First-principles data

Crystal & Space group & observed & Method & Remark & C$_{33}$ [GPa] & C$_{44}$ [GPa] & C$_{66}$ [GPa] \\
\hline
alpha-Al$_2$O$_3$ & R$\bar{3}$c & C33 498 GPa (trigonal (-3m), single crystal), C44 145 GPa (sapphire, single crystal), C66 168 GPa (sapphire, single crystal) & HSEsol & - & 513 & 157 & 171 \\
ZnBaF$_4$ & Cmc2$_1$ & - & vdW-DF3-opt2 & - & 77.1 & 18.3 & 28.5 \\
NaBrO3 & P213 & C44 15.23 GPa (single crystal, 298 K) & SCAN & - & 69.6 & 18.9 & 18.9 \\
tetragonal YLiF$_4$ & - & C33 156 GPa (tetragonal, single crystal, 298 K), C44 40.9 GPa (tetragonal, single crystal, 298 K), C66 17.7 GPa (ultrasonic) & rVV10 & - & 161 & 39.5 & 23.5 \\
BIBO (BiB$_3$O$_6$) & - & - & SCAN & - & 133 & 12.5 & 74.0 \\
hcp Ho & P63/mmc & C33 77.6 GPa (hcp, single crystal, 300 K), C44 25.92 GPa (α, hcp, single crystal, 300 K, adiabatic) & rev-vdW-DF2 & - & 90.9 & 27.0 & 26.9 \\
VErO$_4$ & I4$_1$/amd & C33 313 GPa (Brillouin scattering), C44 50.1 GPa (Brillouin scattering), C66 17.7 GPa (Brillouin scattering) & PBE+U & - & 302 & 46.0 & 20.9 \\
pyrite FeS$_2$ & - & C44 114 GPa (pyrite, single crystal, 298 K) & r2SCAN+rVV10 & - & 422 & 124 & 124 \\
MgCr2O4 & Cmcm & - & r2SCANh & - & 397 & 139 & 131 \\
B1 KI & - & C44 3.64 GPa (ultrasonic pulse technique) & HSE06+D3 & - & 40.1 & 3.4 & 3.4 \\
Be3Al2Si6O18 & P6/mcc & C33 257 GPa (beryl), C44 65.36 GPa (beryl, single crystal, 298 K), C66 97.25 GPa (beryl) & RPBE & - & 256 & 59.1 & 80.6 \\
AlTi$_3$C$_2$ MAX phase & - & - & vdW-DF2 & - & 268 & 106 & 124 \\
Ba & Im$\bar{3}$m & C44 9.5 GPa (300 K, inelastic neutron scattering) & BEEF-vdW & - & 11.9 & 10.3 & 10.3 \\
rock-salt YbSe & Fm$\bar{3}$m & - & rVV10 & - & 139 & 28.0 & 28.0 \\
Cu3SbSe4 & I-42m & - & revPBE & - & 68.9 & 26.8 & 25.1 \\
SnZr$_2$C MAX phase & - & - & r2SCAN0 & - & 252 & 107 & 83.1 \\
Al$_2$MnO$_4$ spinel & Fd$\bar{3}$m & C44 124.9 GPa (single crystal, Brillouin scattering) & hybrid DFT (HSE06) & - & 275 & 114 & 114 \\
pyrite-type PtSb2 & Pa-3 & C44 59 GPa (pyrite, single crystal, 298 K, ultrasonic pulse-echo) & r2SCANh & - & 261 & 62.3 & 62.3 \\
spinel Fe$_2$MnO$_4$ & - & - & PBE+D3 & D3 may have made this false & 200 & 64.1 & 64.1 \\
AlN & - & C33 395 GPa (hexagonal, single crystal, 298 K), C44 124.6 GPa (single crystal, ultrasonic pulse-echo), C66 135 GPa (wurtzite, 300 K, from (C11-C12)/2) & BLYP & - & 364 & 117 & 131 \\
211 MAX phase AlNb$_2$C & - & - & LAK & - & 308 & 145 & 107 \\
rock-salt EuTe & Fm$\bar{3}$m & C44 16.3 GPa (single crystal, 77.6 K, ultrasonic velocities) & optB88-vdW & - & 100 & 15.7 & 15.7 \\
rock-salt ZrN & - & C44 138 GPa (295 K, neutron scattering) & r2SCAN+D4 & - & 566 & 127 & 127 \\
cubic perovskite TiBaO$_3$ & - & C44 108 GPa (cubic, single crystal, paraelectric phase) & revTPSS & - & 312 & 127 & 127 \\